Simulation summary

GeSn10C (P3m1)
functional: DFT (r2SCAN)
remark: without LO-TO splitting
highest phonon wavenumber at q = 0 (without LO–TO splitting): 523 cm⁻¹

10H-ZnS, -0.75% biaxial strain in the (11-20) plane
functional: DFT-PBEsol
remark: without LO-TO splitting
highest phonon wavenumber at q = 0 (without LO–TO splitting): 343 cm⁻¹
lab value: unstrained ZnS (F-43m): highest zone-centre phonon = 278 cm⁻¹ (at 16 K, by Raman scattering)

Pb2CdSnTe4 (R3m), +1% uniaxial strain along [0001]
functional: DFT-PBEsol
remark: without LO-TO splitting
highest phonon wavenumber at q = 0 (without LO–TO splitting): 129 cm⁻¹

BaZn2Ni (R3m)
functional: DFT-PBEsol
remark: without LO-TO splitting
highest phonon wavenumber at q = 0 (without LO–TO splitting): 222 cm⁻¹

ScMn2Si2 (I4/mmm)
functional: hybrid DFT (HSE06)
remark: doubtful; without LO-TO splitting
highest phonon wavenumber at q = 0 (without LO–TO splitting): 497 cm⁻¹

TaTi3CN3 (P-6m2)
functional: DFT-PBEsol
remark: without LO-TO splitting
highest phonon wavenumber at q = 0 (without LO–TO splitting): 663 cm⁻¹

MgGe2HgTe4 (P2/m)
functional: DFT-PBEsol
remark: without LO-TO splitting
highest phonon wavenumber at q = 0 (without LO–TO splitting): 204 cm⁻¹

CdHgZn2S4 (R3m), -1.5% uniaxial strain along [11-20]
functional: Stillinger-Weber (force field)
remark: without LO-TO splitting
highest phonon wavenumber at q = 0 (without LO–TO splitting): 454 cm⁻¹